SrCuP2O7 (P21/c): theory against experiment

Volume. Calculations give 12.44 Å³/atom with r2SCAN+U and 12.43 Å³/atom with r2SCAN. In the lab it is 12.35 Å³/atom (293 K, diffraction).